As measured, unstrained LiNbO3 (trigonal, R3c) has a band gap of 4.2 eV (single crystal). At the QSGW level, ilmenite LiNbO₃ (uniaxial [11̄00] strain of +1.5%) shows a theoretical energy gap of 6.93 eV.
At the B3PW91 level, Tl2PdF3Br (Amm2) (+4.5% shear strain between [001] and [100]) shows a theoretical direct gap Eg,dir of 3.221 eV.
According to rMS-RPBEl, MnRuRhGe (F4̄3m, cubic) (remark: doubtful: it includes the strain energy of another functional's geometry) has a formation energy of -0.46 eV/atom.
At the MACE-MPA-0 (machine-learned potential) level, RuCu₃Al₈ (C222, orthorhombic) (remark: without LO-TO splitting) shows a highest Γ-point phonon frequency of 344 cm⁻¹.
According to MS-B86bl, ScTa₄Fe₅ (P4/mmm, tetragonal) has an average volume per atom of 14.3 Å3/atom.
According to SevenNet-0 (machine-learned potential), SiGe₁₁ (C222, orthorhombic) has a lowest optical phonon frequency at Γ (imaginary shown as negative) of 57.27 cm⁻¹.
At the r²SCAN level, Lu₃Si₇ (Cmmm, orthorhombic) shows a formation energy of -0.38 eV/atom.
According to SCAN, Mn₂Al₂Si (P3̄m1, trigonal) has an average DOS within approximately ±0.2 eV of the Fermi level of 0.560 states/eV per atom, a spin polarization near EF of -54.98 % and a largest local magnetic moment (spin contribution) of 2.538 μ_B.
According to SCAN, CdAl₂B₆ (P6/mmm, hexagonal) has a formation energy of 0.21 eV/atom.
According to r²SCAN, Sr₂VNbO₆ (C2/m, monoclinic) (FM state) (remark: doubtful) has a spin polarization near EF of 83.79 % and a largest local magnetic moment (spin contribution) of 1.579 μ_B.
According to r²SCAN, SnPbSi₄CGe₅ (R3, rhombohedral) (biaxially strained by +0.8% in the (0001) plane) has an average volume per atom of 21.7 Å3/atom.
At the PBEsol level, Ni₅Ge (Cmme, orthorhombic) (antiferromagnetic order between adjacent (110) planes) shows a net magnetization of 0.00 μB/atom.
Experimentally, NbO2 (I41/a) has a density of 5.9 g/cm³ (X-ray). At the r²SCAN level, NbO₂ (I4₁/amd, tetragonal) shows a mass per unit volume of 5.849 g/cc, an average nearest-neighbor distance of 2.008 Å, a lattice parameter along the a axis of 4.015 Å, a unit cell dimension c of 8.798 Å and a shortest interatomic distance involving Nb of 2.008 Å.
As measured, ZrPo (P63/mmc) has a volume of 24.30 Å³/atom (diffraction). At the HSE06 level, ZrPo (P63/mmc) shows an average volume per atom of 25.9 Å3/atom.
At the SevenNet-0 (machine-learned potential) level, ScZr₅ (Cm, monoclinic) (under an applied pressure of 1 GPa) shows an average volume per atom of 23.3 Å3/atom.
According to LDA, Ba₂Mg₂Sb₃ (C2/m, monoclinic) (+1% strain along [001], no Poisson relaxation) has a theoretical energy gap of 0.24 eV.